Simulation summary

- HFeO$_2$ (P1): r²SCAN+rVV10 theoretical widest gap in the density of states around E$_F$ 1.452 eV, theoretical ε(lowest unoccupied) − ε(highest occupied) 1.452 eV
- RbGeBr$_2$I (P2$_1$/m), neutral I vacancy (V$_{\mathrm{I}}$), 30-atom cell: BEEF-vdW total spin magnetic moment of the cell 1 μ_B, maximum site-projected spin moment 0.330 μ_B
- HfFePdAl intermetallic (I$\bar{4}$m2), Cd dopant on an Al site (Cd$_{\mathrm{Al}}$), 1 in 8: DFT (PBEsol) electronic DOS in a window of about ±0.4 eV centered on the Fermi energy 0.597 states/eV per atom, total spin magnetic moment of the cell 0.000 μ_B, maximum site-projected spin moment 1.188 μ_B
- Ni3Ge2 (R-3m), (0001) surface, 12.2 Å film: SG4 E$_{vac}$ − E$_F$ 4.62 eV
- yttrium gold gallium oxide Y$_4$AuGaO (P2$_1$/m), neutral Au vacancy (V$_{\mathrm{Au}}$), 28-atom cell: SCAN+rVV10 electronic DOS in a window of about ±0.4 eV centered on the Fermi energy 0.505 states/eV per atom
- copper silver antimonide CuAg$_3$Sb$_4$ (Cm): DFT (PBEsol) formation energy from the elements 0.10 eV atom⁻¹
- manganese zinc oxide Mn$_2$ZnO$_6$ (P$\bar{3}$1m): PET-OMat-S (machine-learned potential) cell volume per atom 10.3 Å3/atom
- Y6In2N (Fm-3m): DFT (r2SCAN) electronic DOS in a window of about ±0.2 eV centered on the Fermi energy 0.817 states/eV per atom
- Nb2Ir2GaBi (Fdd2), Os substituting for Ir, 1 in 8: hybrid DFT (HSE06) (remark: doubtful: it includes the strain energy of another functional's geometry) ΔE$_{sub}$ 1.87 eV
- Sn5Ge4Si7 (Pm): hybrid DFT (HSE06) theoretical ε(lowest unoccupied) − ε(highest occupied) 0.076 eV
- tantalum tungsten molybdenum oxide Ta$_2$WMoO$_{11}$ (R3m), atomically thin sheet, 1 layer: optB88-vdW electron effective mass 0.62 m₀
- α-PbO2-type SnO2 (Pbcn), Na substituting for Sn, 1 in 8: DD-RSH-CAM (remark: doubtful) theoretical widest gap in the density of states around E$_F$ 1.385 eV; vs measured: SnO2 (Pbcn): band gap = 3.74 eV (film, optical transmission)
- Ni4ZnAl (C2/m), (100) surface, 11.5 Å film: DFT (r2SCAN) electronic DOS in a window of about ±0.2 eV centered on the Fermi energy 0.873 states/eV per atom
- vanadium tin sulfide VSnS$_4$ (P2$_1$/c), neutral vanadium vacancy (Vac$_{\mathrm{V}}$), 24-atom cell, from the pure elements: BLYP (remark: doubtful: it includes the strain energy of another functional's geometry) E$_f$ 2.67 eV
- Ca$_2$GeS$_4$ (Fddd): PET-OMat-S (machine-learned potential) G$_{Hill}$ 19.94 GPa, Young's modulus (Voigt–Reuss–Hill average) 52.04 GPa, VRH Poisson's ratio 0.305, speed of sound (longitudinal, polycrystalline) 5.204 km/s, polycrystalline transverse sound velocity 2.758 km/s, Debye temperature from elastic constants 312.1 K
- iron boride FeB (Cmcm), (100) facet, 8.5 Å film: DFT-LDA (remark: doubtful: it includes the strain energy of another functional's geometry) E$_{surf}$ 4.05 J m⁻²
- FeRh$_6$Pt intermetallic (P4/mmm), Os dopant on a Fe site (Os$_{\mathrm{Fe}}$), 1 in 4: DFT (PBEsol) lattice parameter a 5.356 Å, unit-cell parameter c 3.776 Å, average of the 12 shortest interatomic distances from the doping site 2.657 Å, atomic volume change ΔΩ/Ω$_0$ 0.498 %
- NaLiBeGeSe4 (I-4): hybrid DFT (HSE06) theoretical electronic band gap 3.10 eV
- Mg2Zn3Se5 (I-4m2), (100) surface, 8.1 Å film: r²SCAN+D3(BJ)-ATM (remark: doubtful: it includes the strain energy of another functional's geometry) E$_{surf}$ 0.55 J m⁻²
- rhodium zinc antimonide Rh$_4$Zn$_3$Sb (I4/mmm): DFT (PBEsol) electronic DOS in a window of about ±0.4 eV centered on the Fermi energy 0.274 states/eV per atom
- tantalum tungsten germanide TaWGe (P31m), Ti dopant on a Ta site (Ti$_{\mathrm{Ta}}$), 1 in 9: hybrid DFT (HSE06) electronic DOS in a window of about ±0.4 eV centered on the Fermi energy 0.320 states/eV per atom
- hafnium nickel telluride Hf$_6$NiTe$_2$ (P31m), neutral Te self-interstitial (Te$_{\mathrm{i}}$), 27-atom cell, from the pure elements: hybrid DFT (HSE06) (remark: doubtful: it includes the strain energy of another functional's geometry) E$_f$ 2.95 eV
- Pt$_3$NiCuAl$_3$ intermetallic (R3), neutral antisite Pt on the Ni sublattice (Pt$_{\mathrm{Ni}}$), 32-atom cell: DFT (r2SCAN) electronic DOS in a window of about ±0.4 eV centered on the Fermi energy 0.392 states/eV per atom
- Hf$_2$AlC MAX phase, (10$\bar{1}$0) facet, 5.6 Å film: DFT (r2SCAN) E$_{vac}$ − E$_F$ 4.31 eV
- TaCrMo4 (P2/m): DFT (PBEsol) electronic DOS in a window of about ±0.4 eV centered on the Fermi energy 0.605 states/eV per atom, G$_{Hill}$ 115.2 GPa, Young's modulus (Voigt–Reuss–Hill average) 301.3 GPa, VRH Poisson's ratio 0.308, speed of sound (longitudinal, polycrystalline) 6.051 km/s, polycrystalline transverse sound velocity 3.185 km/s
- AuAgCuIn$_3$ intermetallic (C2/m), (110) facet, 14.1 Å film: DFT (PBEsol) electronic DOS in a window of about ±0.2 eV centered on the Fermi energy 0.361 states/eV per atom
- gadolinium yttrium copper oxide GdYCuO$_4$ (Cmcm): HISS theoretical electronic band gap 0.00 eV
- TaH2 (Fm-3m), (111) surface, 10.4 Å film: hybrid DFT (HSE06) electronic DOS in a window of about ±0.2 eV centered on the Fermi energy 0.389 states/eV per atom
- Rb$_3$TaSe$_2$Po$_2$ (Fmm2), (110) facet, 12.7 Å film: DFT (PBEsol) E$_{vac}$ − E$_{CBM}$ 3.26 eV
- CsRb2LaF6 (C2/m): DFT (PBEsol) bulk modulus 25 GPa
- Sr2YTaO6 (P21/c), Hf substituting for Ta, 1 in 4: r²SCAN+D3(BJ)-ATM total spin magnetic moment of the cell 1 μ_B, maximum site-projected spin moment 0.133 μ_B
- Sc$_2$Ge$_2$O$_7$ (Fd$\bar{3}$m): DFT (r2SCAN) formation energy from the elements -2.82 eV atom⁻¹